When CaPtAs (calcium platinum arsenide) (space group No. 109) is calculated with r²SCAN, the average volume per atom is 21.3 Å³ per atom.
When Pd2P3S (space group No. 2) is calculated with r²SCAN, the average volume per atom is 17.4 Å³ per atom.
When BaAlSiH (space group No. 156) is calculated with r²SCAN, the average volume per atom is 21.2 Å³ per atom.
When LiNbTe2 (lithium niobium telluride) (space group No. 194) is calculated with r²SCAN, the average volume per atom is 23.0 Å³ per atom.
We ran GGA-PBE on Sr2GaTaN4 (strontium gallium tantalum nitride) (space group No. 82) and found that its average volume per atom is 16.3 Å³ per atom.
When Sb2O3 (space group No. 31) is calculated with r²SCAN+rVV10, the average volume per atom is 17.5 Å³ per atom. As measured, Sb2O3 (Fd-3m) has a volume of 17.17 Å³/atom (diffraction).
When BaLaBiSeS3 (space group No. 62) is calculated with r²SCAN, the average volume per atom is 28.0 Å³ per atom.
When intermetallic Na2AgBi2 (space group No. 38) is calculated with r²SCAN, the average volume per atom is 26.4 Å³ per atom.
We ran r²SCAN on CsRbNa2(O2)2 (space group No. 164) and found that its average volume per atom is 17.6 Å³ per atom.
We ran r²SCAN on Li2Ti4N5 (lithium titanium nitride) (space group No. 12) and found that its average volume per atom is 10.3 Å³ per atom.
We ran r²SCAN+rVV10 on YZnAsO (space group P4/nmm) and found that its average volume per atom is 17.0 Å³ per atom.
We ran r²SCAN on K2LaNb2O7 (potassium lanthanum niobium oxide) (space group No. 139) and found that its average volume per atom is 14.5 Å³ per atom.
We ran r²SCAN+rVV10 on Cs3K2AuSb2 (space group P63/mmc) and found that its average volume per atom is 43.9 Å³ per atom.
We ran r²SCAN on ScTaO4 (scandium tantalum oxide) (space group No. 30) and found that its average volume per atom is 11.7 Å³ per atom.
When Cs2RbSbO3 (space group P213) is calculated with r²SCAN, the average volume per atom is 26.1 Å³ per atom.
We ran r²SCAN on MnFe2B4 (manganese iron boride) (space group No. 71) and found that its average volume per atom is 7.9 Å³ per atom.
We ran GGA-PBEsol on Mg2HfAl5B4 (magnesium hafnium aluminum boride) (space group No. 187) and found that its average volume per atom is 13.9 Å³ per atom.
When wulfenite (PbMoO4) (space group I41/a) is calculated with rev-vdW-DF2, the average volume per atom is 15.1 Å³ per atom. As measured, it has a volume of 14.88 Å³/atom (diffraction).
We ran r²SCAN+rVV10 on Cs2LiSbCl6 (space group No. 225) and found that its average volume per atom is 28.2 Å³ per atom.
We ran r²SCAN on Rb2ZrF6 (rubidium zirconium fluoride) (space group No. 164) and found that its average volume per atom is 17.2 Å³ per atom. As measured, Rb2ZrF6 (P-3m1) has a volume of 17.60 Å³/atom (diffraction).
We ran GGA-PBEsol on ThPtGe (thorium platinum germanide) (space group No. 187) and found that its average volume per atom is 20.9 Å³ per atom.
When KBeP (potassium beryllium phosphide) (space group No. 129) is calculated with HSE, the average volume per atom is 19.9 Å³ per atom.
We ran r²SCAN on YGaTe2 (space group R-3m) and found that its average volume per atom is 31.4 Å³ per atom.
We ran r²SCAN on T2-Ta5SiB2 (space group I4/mcm) and found that its average volume per atom is 13.9 Å³ per atom.